First-principles data

Formula, Space group, Functional, Calculated electronic band gap [eV], experiment
α-zirconium nitride iodide, -, hybrid DFT (HSE06), 2.16, -
ordered CsMg0.5Cd0.5Br3, Fm-3m, r2SCAN+rVV10, 2.32, -
CuGaTeSe, Cc, hybrid DFT (HSE06), 1.36, "CuGaTeSe (I-42d): band gap = 1.4 eV (film, optical transmittance and reflectance)"
Li2CdGa2O5, C222, hybrid DFT (HSE06), 3.30, -
ZnGeO3, Pca21, hybrid DFT (HSE06), 3.77, -
TaReTe, F-43m, hybrid DFT (HSE06), 0.00, -
Li5GaN4, I-4m2, DFT (r2SCAN), 1.77, -
Ra3SiO, Pnma, hybrid DFT (HSE06), 0.79, -
caesium aluminate, Cmce, r2SCAN+U, 4.60, -
Be2TeO5, C2/c, hybrid DFT (HSE06), 4.55, -
K4LiAlO4, Pbca, hybrid DFT (HSE06), 4.28, -
MgCoB4, P6/mmm, DFT (r2SCAN), 0.00, -